Computed values

rhombohedral AlLaO3, -4.5% biaxial strain in the (0001) plane
functional: PBEsol
remark: without LO-TO splitting
highest phonon wavenumber at q = 0 (without LO–TO splitting): 846 cm⁻¹

YSc2In2N5 [R-3m], -1.5% biaxial strain in the (0001) plane
functional: r²SCAN
remark: without LO-TO splitting
highest phonon wavenumber at q = 0 (without LO–TO splitting): 639 cm⁻¹

CsB2NbO6 [R-3m]
functional: r2SCAN+D3(BJ)-ATM
remark: without LO-TO splitting
highest phonon wavenumber at q = 0 (without LO–TO splitting): 1219 cm⁻¹

Sc6Ga2N [Fm-3m]
functional: PBEsol
remark: without LO-TO splitting
highest phonon wavenumber at q = 0 (without LO–TO splitting): 526 cm⁻¹

tetragonal Al2CuNi [P4/mmm, tetragonal]
functional: BEEF-vdW
remark: without LO-TO splitting
highest phonon wavenumber at q = 0 (without LO–TO splitting): 334 cm⁻¹

orthorhombic Cd3Mg2S5 [Imm2, orthorhombic], -1% biaxial strain in the (100) plane
functional: r²SCAN
remark: without LO-TO splitting
highest phonon wavenumber at q = 0 (without LO–TO splitting): 360 cm⁻¹

rhombohedral Al5As2Ga2Sb5 [R3m, rhombohedral]
functional: MACE-MPA-0 (machine-learned potential)
remark: without LO-TO splitting
highest phonon wavenumber at q = 0 (without LO–TO splitting): 323 cm⁻¹

monoclinic CsIr3Rb2S6 [Cm, monoclinic], +1% biaxial strain in the (001) plane
functional: HSE06
remark: without LO-TO splitting
highest phonon wavenumber at q = 0 (without LO–TO splitting): 368 cm⁻¹

SiSn [P-4m2]
functional: r²SCAN
remark: without LO-TO splitting
highest phonon wavenumber at q = 0 (without LO–TO splitting): 402 cm⁻¹

tetragonal AsCd2I [I-42d, tetragonal], at 2 GPa
functional: HSE06
remark: without LO-TO splitting
highest phonon wavenumber at q = 0 (without LO–TO splitting): 259 cm⁻¹

monoclinic Br2ClNbO [C2, monoclinic], -2.4% uniaxial strain along [100], other dimensions held
functional: r2SCAN+D3(BJ)
remark: without LO-TO splitting
highest phonon wavenumber at q = 0 (without LO–TO splitting): 650 cm⁻¹

rhombohedral CO2 [R-3c, rhombohedral], at 3 GPa
functional: LDA
remark: without LO-TO splitting
highest phonon wavenumber at q = 0 (without LO–TO splitting): 2443 cm⁻¹
expt.: CO2 (alpha-CO2 (cubic), Pa-3): highest zone-centre phonon = 2344 cm⁻¹ (film, 65 K, infrared transmission spectroscopy)

Sc2Te2Se [Cc], +3% shear strain between [010] and [001]
functional: PET-OMat-S (machine-learned potential)
remark: without LO-TO splitting
highest phonon wavenumber at q = 0 (without LO–TO splitting): 265 cm⁻¹

trigonal SSeTe2Zr2 [P3m1, trigonal], on the lattice of Mo2SSeTe2
functional: rVV10
remark: without LO-TO splitting
highest phonon wavenumber at q = 0 (without LO–TO splitting): 357 cm⁻¹

BrH phase III [Cmc21, orthorhombic]
functional: r2SCAN+D3(BJ)
remark: without LO-TO splitting
highest phonon wavenumber at q = 0 (without LO–TO splitting): 2320 cm⁻¹

trigonal Al3NP2 [P3m1, trigonal], -1% biaxial strain in the (0001) plane
functional: r²SCAN
remark: without LO-TO splitting
highest phonon wavenumber at q = 0 (without LO–TO splitting): 693 cm⁻¹